{"compound": "monoclinic Ga2SSeTe", "space_group": "Cc", "method": "MACE-MPA-0+D3(BJ) (machine-learned potential)", "remark": "without LO-TO splitting", "highest zone-center phonon [cm-1]": 368}
{"compound": "orthorhombic BaPd2Ga", "space_group": "Pmmn", "method": "r2SCAN-L", "calculated band gap [eV]": 0.0}
{"compound": "Ta7Se12", "space_group": "C2/m", "method": "HISS", "calculated band gap [eV]": 0.0}
{"compound": "hexagonal La3IrPd2Sn3", "space_group": "P-62m", "system": "neutral La self-interstitial, 27-atom cell, from the pure elements", "method": "AM05", "remark": "doubtful: it includes the strain energy of another functional's geometry", "formation energy [eV]": 4.2}
{"compound": "(010)-oriented orthorhombic Ca2CdSb2 surface", "space_group": "Pnma", "system": "6.9 Å film", "method": "PBEsol", "surface energy [J/m2]": 0.9}
{"compound": "Sc5BiSe4", "space_group": "Immm", "system": "neutral Sc vacancy (site 2 of 3), 30-atom cell", "method": "LDA", "density of states within about 0.4 eV of the Fermi level [states/eV per atom]": 0.533}
{"compound": "(10-11)-oriented hexagonal VNi6Ge6 surface", "space_group": "P6/mmm", "system": "3.8 Å film", "method": "r2SCAN+rVV10", "magnetic moment [μB/atom]": 0.3}
{"compound": "LaRu", "space_group": "P63/mmc", "system": "(11-20) surface, 7.3 Å film", "method": "r²SCAN", "mean distance to the nearest neighbour [Å]": 2.655, "distance between the film's outermost nuclei [Å]": 4.793, "shortest distance between two atoms [Å]": 2.422}
{"compound": "rhombohedral Sc3InO6", "space_group": "R-3", "system": "Pb substituting for Sc (site 1 of 2), 1 in 12", "method": "r²SCAN", "lattice constant a [Å]": 5.478, "lattice constant c [Å]": 15.18, "mean distance from the doped site to its 6 nearest neighbours [Å]": 2.307, "change in volume per atom [%]": 2.732}
{"compound": "rhombohedral Cd2Zn3SSe4", "space_group": "R3m", "system": "In substituting for Cd (next to 3 S and 1 Se), 1 in 8", "method": "r²SCAN", "lattice constant a [Å]": 4.102, "lattice constant c [Å]": 50.75, "mean distance from the doped site to its 4 nearest neighbours [Å]": 2.610, "change in volume per atom [%]": 0.974}
{"compound": "(11-20)-oriented rhombohedral SrPtO3 surface", "space_group": "R-3", "system": "11.1 Å film", "method": "HSE06", "ionization potential [eV]": 5.5}
{"compound": "orthorhombic IrWO5", "space_group": "Amm2", "system": "neutral O monovacancy (next to 1 Ir and 1 W), 28-atom cell", "method": "r²SCAN", "mean outward shift of the defect site's first shell of neighbours [Å]": 0.379, "largest shift of a host atom [Å]": 0.864}
{"compound": "orthorhombic WSnS3Se", "space_group": "Pmm2", "system": "Ga substituting for Sn (next to 6 S), 25% Ga", "method": "rVV10", "remark": "doubtful: the k-mesh, or the interpolation on it, may be too coarse", "lattice constant a [Å]": 3.381, "lattice constant b [Å]": 10.86, "lattice constant c [Å]": 7.143, "mean distance from the doped site to its 6 nearest neighbours [Å]": 2.935, "change in volume per atom [%]": -1.588}
{"compound": "orthorhombic BaMgTe2O7", "space_group": "Ama2", "system": "Sr substituting for Ba, 1 in 4", "method": "PBEsol", "calculated widest gap near the Fermi level [eV]": 2.136, "calculated gap between filled and empty levels [eV]": 2.136}
{"compound": "hexagonal Ta3NbC2N2", "space_group": "P-6m2", "system": "neutral Nb monovacancy, 32-atom cell, from the pure elements", "method": "HSE06", "remark": "doubtful: it includes the strain energy of another functional's geometry", "formation energy [eV]": 4.8}
{"compound": "3R-NbSe2", "space_group": "R3m", "method": "r2SCAN+D3(BJ)", "density of states within about 0.4 eV of the Fermi level [states/eV per atom]": 0.712}
{"compound": "(11-20)-oriented hexagonal AuGa surface", "space_group": "P63/mmc", "system": "3.8 Å film", "method": "r²SCAN", "mean distance to the nearest neighbour [Å]": 2.707, "distance between the film's outermost nuclei [Å]": 3.126, "shortest distance between two atoms [Å]": 2.707}
{"compound": "2H β-CuCNS", "system": "Ge substituting for N, 1 in 8", "method": "SCAN+rVV10", "calculated widest gap near the Fermi level [eV]": 1.664, "calculated gap between filled and empty levels [eV]": 0.000, "observed": "undoped CuCNS (P63mc): band gap 3.6 eV"}
{"compound": "Co2PtNi", "space_group": "P4/mmm", "method": "PBEsol", "density of states within about 0.4 eV of the Fermi level [states/eV per atom]": 1.145, "spin polarisation near the Fermi level [%]": -59.15, "largest spin moment on one atom [μB]": 1.805}
{"compound": "ThAsS", "space_group": "P4/nmm", "system": "(101) surface, 10.7 Å film", "method": "SG4", "work function [eV]": 3.9}
{"compound": "monoclinic Al3BNP3", "space_group": "Cm", "method": "PBEsol", "lowest optical phonon at the zone centre (negative if imaginary) [cm⁻¹]": 99.31}
{"compound": "Co4PdSe8", "space_group": "I-4m2", "system": "neutral Se vacancy (4-fold site), 26-atom cell, from the pure elements", "method": "HSE06", "remark": "doubtful: it includes the strain energy of another functional's geometry", "formation energy [eV]": 1.9}
{"compound": "monoclinic SiGe", "space_group": "Cm", "method": "LDA", "calculated band gap [eV]": 0.5, "observed": "Si0.5Ge0.5 (alloy, amorphous): optical gap 1.43 eV (film, hydrogenated a-Si,Ge:H, about 50 at.% Ge, magnetron sputtered, Tauc plot)"}
{"compound": "monoclinic Al3Ga2N3As2", "space_group": "C2", "method": "MS-PBEl", "electron effective mass [m_e]": 0.14}